According to r²SCAN, Sr₂MoWO₈ (No. 82) has an isotropic average of the lattice thermal conductivity tensor at 300 K of 3.042 W/(m·K), a lattice thermal conductivity κ_⊥ (normal to c) at 300 K of 3.165 W/(m·K), a lattice thermal conductivity κ_L along c at 300 K of 2.795 W/(m·K) and an average κ_L at 300 K (isotopically pure) of 3.063 W/(m·K). At the PET-OMAD-S (machine-learned potential) level, Si₄C₃Ge (No. 215) (pressure: 1.5 GPa) (remark: metallic, and in good metals electrons carry most of the heat; the lattice part leaves out scattering by electrons, so may be too high) shows an isotropic average of the lattice thermal conductivity tensor at 300 K of 71.47 W/(m·K) and an average κ_L at 300 K (isotopically pure) of 86.18 W/(m·K). According to PET-MAD-S 1.6 (machine-learned potential), MgZnO2 (P4/mmm) (+1.5% uniaxial strain along [110]) has an isotropic average of the lattice thermal conductivity tensor at 300 K of 15.81 W/(m·K), a lattice thermal conductivity κ_⊥ (normal to c) at 300 K of 17.31 W/(m·K), a lattice thermal conductivity κ_L along c at 300 K of 12.80 W/(m·K) and an average κ_L at 300 K (isotopically pure) of 16.19 W/(m·K). At the GGA-PBEsol level, Mg₃SeTe₂ (No. 119) (remark: doubtful) shows an isotropic average of the lattice thermal conductivity tensor at 300 K of 7.184 W/(m·K), a lattice thermal conductivity κ_⊥ (normal to c) at 300 K of 8.058 W/(m·K) and an average κ_L at 300 K (isotopically pure) of 7.423 W/(m·K). At the PET-MAD-S 1.6 (machine-learned potential) level, ilmenite-type SnTiO₃ (No. 148) shows an isotropic average of the lattice thermal conductivity tensor at 300 K of 7.629 W/(m·K), a lattice thermal conductivity κ_⊥ (normal to c) at 300 K of 9.974 W/(m·K), a lattice thermal conductivity κ_L along c at 300 K of 2.939 W/(m·K) and an average κ_L at 300 K (isotopically pure) of 7.714 W/(m·K). According to PET-OMAD-S (machine-learned potential), Mg₃ZnO₄ (No. 187) (+3% uniaxial deformation along [11-20]) has an isotropic average of the lattice thermal conductivity tensor at 300 K of 24.45 W/(m·K), a lattice thermal conductivity κ_⊥ (normal to c) at 300 K of 21.18 W/(m·K), a lattice thermal conductivity κ_L along c at 300 K of 30.98 W/(m·K) and an average κ_L at 300 K (isotopically pure) of 25.37 W/(m·K). According to PET-OMat-S (machine-learned potential), KTaO3 (R-3) has an isotropic average of the lattice thermal conductivity tensor at 300 K of 3.605 W/(m·K), a lattice thermal conductivity κ_⊥ (normal to c) at 300 K of 4.459 W/(m·K), a lattice thermal conductivity κ_L along c at 300 K of 1.899 W/(m·K) and an average κ_L at 300 K (isotopically pure) of 3.610 W/(m·K). As measured, KTaO3 (Pm-3m) has a thermal conductivity of 13.4 W/(m K) (300 K, 3-omega) and a thermal conductivity of 13.1 W/(m K) (300 K). According to GGA-PBEsol, wulfenite (PbMoO₄) has an isotropic average of the lattice thermal conductivity tensor at 300 K of 1.422 W/(m·K), a lattice thermal conductivity κ_⊥ (normal to c) at 300 K of 1.483 W/(m·K), a lattice thermal conductivity κ_L along c at 300 K of 1.302 W/(m·K) and an average κ_L at 300 K (isotopically pure) of 1.425 W/(m·K). As measured, it has a thermal conductivity of 1.5 W/(m K) (scheelite, single crystal, 298 K), a thermal conductivity of 1.5 W/(m K) (295 K, quoted from Pinnow et al.) and a thermal conductivity of 1.5 W/(m K) (along c). At the PET-OMat-S (machine-learned potential) level, Cu₃AsTe₄ (No. 121) (+1% uniaxial deformation along [100]) (remark: metallic, and in good metals electrons carry most of the heat; the lattice part leaves out scattering by electrons, so may be too high) shows an isotropic average of the lattice thermal conductivity tensor at 300 K of 3.959 W/(m·K), a lattice thermal conductivity κ_⊥ (normal to c) at 300 K of 4.289 W/(m·K), a lattice thermal conductivity κ_L along c at 300 K of 3.301 W/(m·K) and an average κ_L at 300 K (isotopically pure) of 4.011 W/(m·K). Experiment gives unstrained Cu3AsTe4 (phase not stated) a thermal conductivity of 5.9 W/(m K) (300 K). According to PET-OMAD-S (machine-learned potential), In2GaAlO6 (P-6m2) (at 5 GPa) has an isotropic average of the lattice thermal conductivity tensor at 300 K of 24.91 W/(m·K), a lattice thermal conductivity κ_⊥ (normal to c) at 300 K of 27.01 W/(m·K), a lattice thermal conductivity κ_L along c at 300 K of 20.70 W/(m·K) and an average κ_L at 300 K (isotopically pure) of 25.00 W/(m·K). At the PET-MAD-S 1.6 (machine-learned potential) level, Li₂SiS₃ (No. 44) shows an isotropic average of the lattice thermal conductivity tensor at 300 K of 13.80 W/(m·K) and an average κ_L at 300 K (isotopically pure) of 14.03 W/(m·K). At the r²SCAN level, CaZnO₂ (No. 62) shows an isotropic average of the lattice thermal conductivity tensor at 300 K of 3.406 W/(m·K) and an average κ_L at 300 K (isotopically pure) of 3.445 W/(m·K). According to GGA-PBEsol, Cd3HgS4 (P-43m) has an isotropic average of the lattice thermal conductivity tensor at 300 K of 3.746 W/(m·K) and an average κ_L at 300 K (isotopically pure) of 3.820 W/(m·K). According to GGA-PBEsol, MgCdTe2 (P-4m2) has an isotropic average of the lattice thermal conductivity tensor at 300 K of 5.007 W/(m·K), a lattice thermal conductivity κ_⊥ (normal to c) at 300 K of 5.191 W/(m·K), a lattice thermal conductivity κ_L along c at 300 K of 4.639 W/(m·K) and an average κ_L at 300 K (isotopically pure) of 5.104 W/(m·K). At the r2SCAN+rVV10 level, BN (No. 187) (remark: doubtful: two programs disagree under rev-vdW-DF2) shows an isotropic average of the lattice thermal conductivity tensor at 300 K of 243.9 W/(m·K), a lattice thermal conductivity κ_⊥ (normal to c) at 300 K of 362.5 W/(m·K), a lattice thermal conductivity κ_L along c at 300 K of 6.664 W/(m·K) and an average κ_L at 300 K (isotopically pure) of 306.1 W/(m·K). Experiment gives BN (F-43m) a thermal conductivity of 760 W/(m K) (300 K). Experiment gives BN (P63/mmc) a thermal conductivity of 3.3 W/(m K) (along c, 295 K, thermoreflectance). Experiment gives BN (hexagonal, P63/mmc) a thermal conductivity of 400 W/(m K) (in the basal plane, 298 K, bulk, approximate). At the r²SCAN level, LiAlSe₂ (No. 166) shows an isotropic average of the lattice thermal conductivity tensor at 300 K of 3.021 W/(m·K), a lattice thermal conductivity κ_⊥ (normal to c) at 300 K of 3.864 W/(m·K), a lattice thermal conductivity κ_L along c at 300 K of 1.333 W/(m·K) and an average κ_L at 300 K (isotopically pure) of 3.070 W/(m·K).